Simulation summary

r²SCAN predicts that SnY2S4 (C2/m, monoclinic) has a volume of 26.6 Å³ per atom. GGA-PBEsol predicts that CdLiNaO2 (C2/m, monoclinic) (+0.75% biaxial strain in the (001) plane) has a volume of 13.1 Å³ per atom. GGA-PBEsol predicts that Ca2Ge (Fm-3m) (+1.5% biaxial strain in the (001) plane) has a volume of 30.7 Å³ per atom. Measurements on unstrained Ca2Ge (P63mc) find a volume of 31.39 Å³/atom (diffraction). DFT-LDA predicts that SnPbGe4 (Cm) has a volume of 25.9 Å³ per atom. r²SCAN+rVV10 gives Sc2C (discandium carbide) (R-3m, rhombohedral) a volume of 17.6 Å³ per atom. r²SCAN gives Hg3TeS2 (C2) a volume of 28.7 Å³ per atom. PBEsol+D3(BJ) predicts that N (elemental nitrogen) (C2/c, monoclinic) (at 6 GPa) has a volume of 12.8 Å³ per atom. MACE-MPA-0 (machine-learned potential) gives InBa5 (P4/mmm, tetragonal) (-1.2% biaxial strain in the (100) plane) a volume of 54.0 Å³ per atom. DFT-LDA gives InScN2 (R3m, rhombohedral) (-1% biaxial strain in the (0001) plane) a volume of 14.4 Å³ per atom. GGA-PBEsol predicts that Ca6Ge2O (Fm-3m, cubic) has a volume of 23.8 Å³ per atom. GGA-PBEsol predicts that SnAu5 (C2/m, monoclinic) has a volume of 17.9 Å³ per atom. When SnAu5 (R32) is measured, the volume is 17.88 Å³/atom (diffraction). optB88-vdW predicts that TaPb2O4 (I4/mmm, tetragonal) (at 2 GPa) has a volume of 15.4 Å³ per atom. DFT-LDA gives TiZr2SSe5 (Cm, monoclinic) (at 1 GPa) a volume of 21.5 Å³ per atom. r²SCAN predicts that Co2Mo (Cmcm, orthorhombic) (at 20 GPa) has a volume of 11.0 Å³ per atom. revM06 predicts that Cs3TaTe2Po2 (Fmm2) has a volume of 49.2 Å³ per atom. MACE-MPA-0 (machine-learned potential) predicts that Ba3As2P4N8O6 (P-1) (+1.2% uniaxial strain along [001]) has a volume of 14.1 Å³ per atom.